Simulation summary

formula & symmetry & system & functional & remark & result & expt. \\
\hline
WFeMg$_2$O$_6$ & P1, no. 1 & - & r2SCAN+U & - & theoretical least direct gap 1.44 eV & - \\
Mn$_3$O$_2$F$_2$ & I4$_1$md, no. 109 & - & r2SCAN+U & - & largest atomic moment 4.09 μB; magnetisation 0.00 T; lead of parallel spins over the best other order -77 meV per magnetic atom & - \\
VTcCl6 & C2 & - & r2SCAN+rVV10 & - & density 3.39 g/cm³; energy above competing phases -39 meV/atom; cohesive energy 3.81 eV/atom & - \\
ZnBe2Pt2S5 & I-4m2 & - & HSEsol & - & theoretical band gap 2.49 eV & - \\
Pt$_5$MnAs & P4/mmm, no. 123 & - & r²SCAN & - & net moment 0.68 μB per atom & saturation moment per atom = 0.5059 μB (tetragonal MgPt5As-type, powder, 1.8 K, field-dependent magnetisation) \\
GaFeCr$_4$Si$_2$ & I4/mcm, no. 140 & - & r²SCAN & - & volume 13.0 Å³ per atom & - \\
CoLaGe & P4/nmm, no. 129 & nonmagnetic calculation & PBE & - & shear modulus 30 GPa; Young's modulus 76 GPa & - \\
Zr$_2$AgNaF$_{11}$ & C2/m, no. 12 & - & r²SCAN & - & energy of formation -3.36 eV per atom & - \\
V$_2$Ba$_3$S$_8$ & R$\bar{3}$m, no. 166 & - & PBE & - & volume 26.6 Å³ per atom & - \\
CsMnSbSe3 & Cmc21 & - & r2SCAN+rVV10 & - & largest atomic moment 4.20 μB; magnetisation 0.00 T; lead of parallel spins over the best other order -51 meV per magnetic atom & - \\
Cd$_5$Cs$_2$Te$_6$ & P$\bar{4}$m2, no. 115 & - & r2SCAN+rVV10 & - & density 5.32 g/cm³; energy above competing phases 88 meV/atom; cohesive energy 2.46 eV/atom & - \\
potassium tetrafluoroaluminate (KAlF$_4$) & P4/mbm, no. 127 & - & r²SCAN & - & energy of formation -3.65 eV per atom & - \\
Ni$_4$Co$_3$Y$_{12}$ & R3, no. 146 & - & r²SCAN & - & energy of formation -0.12 eV per atom & - \\
AlBO3 & Pna21 & - & r²SCAN & - & density 3.70 g/cm³; cohesive energy 6.57 eV/atom & - \\
Fe$_2$KS$_3$ & Cmcm, no. 63 & - & r²SCAN & - & density 2.97 g/cm³; energy above competing phases -31 meV/atom; cohesive energy 4.08 eV/atom & density = 3.029 g/cm³ (rasvumite, calculated from cell, X-ray) \\
BaTm$_2$NiO$_5$ & Immm & - & PBE & 4f moments left out & net moment 0.00 μB per atom & - \\
TlAgSe & P4/nmm & - & HSE06 & - & theoretical least direct gap 1.31 eV & - \\
InMn$_2$NaS$_4$ & P$\bar{3}$m1, no. 164 & - & r²SCAN & - & largest atomic moment 4.13 μB; magnetisation 0.00 T; lead of parallel spins over the best other order -129 meV per magnetic atom & - \\
O$_2$H$_5$Br & Pm, no. 6 & - & optB86b-vdW & - & density 2.07 g/cm³; energy above competing phases 13 meV/atom & O2H5Br (solid, P21/c): density = 2.11 g/cm³ (258 K) \\
Sr$_4$RbSb$_2$I$_3$ & R$\bar{3}$m, no. 166 & - & r²SCAN & - & volume 41.9 Å³ per atom & - \\
RuReO6 & R-3 & - & r²SCAN & - & shear modulus 85 GPa; Young's modulus 154 GPa & - \\
CuTl$_2$KO$_2$ & Pnnm, no. 58 & - & r2SCAN+rVV10 & - & density 6.87 g/cm³; energy above competing phases 39 meV/atom; cohesive energy 3.43 eV/atom & - \\
MnHfAs & Pnma, no. 62 & - & r²SCAN & - & density 10.71 g/cm³; cohesive energy 4.92 eV/atom; states at Fermi level 0.56 per eV per atom & - \\
KSbSe$_2$ & C2/c, no. 15 & - & HSE06 & - & theoretical least direct gap 1.88 eV & - \\
CoLiK$_2$F$_6$ & C2/m, no. 12 & - & r2SCAN+U & - & net moment 0.00 μB per atom & - \\
PaAsTe & P4/nmm & - & r2SCAN+rVV10 & - & bulk modulus 80 GPa & - \\
rubidium metavanadate (RbVO$_3$) & P2$_1$/m, no. 11 & nonmagnetic calculation & r²SCAN & - & energy of formation -2.50 eV per atom & - \\
V4Se5S4I4 & P4/nmm & - & r2SCAN+D4 & - & largest atomic moment 1.38 μB; magnetisation 0.00 T; lead of parallel spins over the best other order -70 meV per magnetic atom & - \\
La4As3 & R-3m & - & PBE & - & largest atomic moment 0.27 μB; magnetisation 0.00 T; size of the spin polarisation at Fermi level 0.0 %; lead of parallel spins over the best other order -4 meV per magnetic atom & - \\
VCrLiF$_6$ & P4$_2$nm, no. 102 & - & r2SCAN+rVV10 & - & volume 10.9 Å³ per atom & - \\
P4O8 & C2/c & - & rev-vdW-DF2 & - & density 2.54 g/cm³ & P4O8 (phase not stated): density = 2.54 g/cm³ (single crystal, 296 K) \\
ordered Sr$_{0.5}$Ca$_{0.5}$AgAs & P$\bar{3}$m1, no. 164 & - & HSE06 & - & volume 23.8 Å³ per atom & - \\